First-principles data

formula & symmetry & case & experiment & method & remark & result \\
\hline
HfSiO4 & I-4m2 & Al substituting for Si, under +1% of biaxial strain in the (001) plane (on the ordered crystal's own axes), 1 in 4 & - & GGA-PBEsol & - & total magnetic moment per cell 1 μ_B; maximum local spin moment 0.113 μ_B \\
alpha-tellurium dioxide(0 0 1) & P4$_1$2$_1$2 & 5.6 Å film & - & GGA-PBE & - & valence band maximum below the vacuum level 5.48 eV \\
cubic KNa & Pm-3m & - & - & GGA-PBE & - & near-Fermi-level density of states (DOS, window half-width ≈ 0.4 eV) 0.606 states/eV per atom; direction-averaged ω$_p$ 3.961 eV; orientationally averaged ρλ figure of merit 22.89 10⁻¹⁶ Ω m²; alloy formation energy referenced to the Im-3m phases of sodium and potassium 19.61 meV atom⁻¹ \\
cubic RbBr (rubidium bromide) & Pm-3m & (1 1 0) face, 22.4 Å film & bulk RbBr (Fm-3m): band gap = 7.7 eV (single crystal) & LDA & - & calculated minimum direct energy gap 3.741 eV \\
monoclinic TiW$_2$(1 0 0) & C2/m & 15.7 Å film & - & GGA-PBE & - & near-Fermi-level density of states (DOS, window half-width ≈ 0.2 eV) 1.098 states/eV per atom \\
NbMoCo6 & P-6m2 & Au substituting for Co (site 2 of 2), 1 in 18 & - & GGA-PBEsol & - & substitution energy E$_{sub}$ 0.95 eV \\
delta′-Ti2N & I41/amd & (101) surface, 11.2 Å film & - & r²SCAN & - & N(E$_F$) 0.689 states/eV per atom \\
monoclinic YNbO$_4$ (yttrium niobate) & P2/c & - & YNbO4 (C2/c): band gap = 4.4 eV (transmittance) & GGA-PBEsol & - & calculated minimum direct energy gap 3.726 eV \\
MgO & - & (001) film, about 10 Å thick, with Ni for the outermost Mg & - & GGA-PBEsol & - & vacuum work function 4.60 eV \\
Ge2Ti2Te5 & P-3m1 & Al substituting for Ge, 12.5% Al & - & rev-vdW-DF2 & - & near-Fermi-level density of states (DOS, window half-width ≈ 0.4 eV) 0.690 states/eV per atom \\
InSe & R3m & sheet, 3 layers & - & optB88-vdW & - & valence band maximum below the vacuum level 5.77 eV \\
Ba2CaB2O6 & C2/m & - & - & HSE06@PBE & - & calculated energy gap 6.00 eV \\
orthorhombic Sc$_2$PBr$_2$Cl & Pmmm & - & - & r²SCAN & doubtful: it includes the strain energy of another functional's geometry & formation energy referenced to the P4/mmm phases of Sc$_2$PBr$_3$ and Sc$_2$PCl$_3$ 21.65 meV atom⁻¹ \\
cubic Sn$_4$As$_3$P & Pm-3m & neutral vacant As site (Vac$_\text{As}$), 32-atom cell & - & vdW-DF-cx & - & near-Fermi-level density of states (DOS, window half-width ≈ 0.4 eV) 0.427 states/eV per atom \\
tetragonal Ta$_2$Si (ditantalum silicide) & I4/mcm & Ni at the Si position (Ni$_\text{Si}$), 1 in 8 & - & r²SCAN & - & near-Fermi-level density of states (DOS, window half-width ≈ 0.4 eV) 0.525 states/eV per atom \\
orthorhombic SiO$_2$ (silicon dioxide) & Pna2$_1$ & (0 1 0) face, 10.6 Å film & SiO2 (phase not stated): mean surface energy = 0.3 J/m² & BKS (force field) & doubtful & γ$_{surf}$ 2.79 J/m^2 \\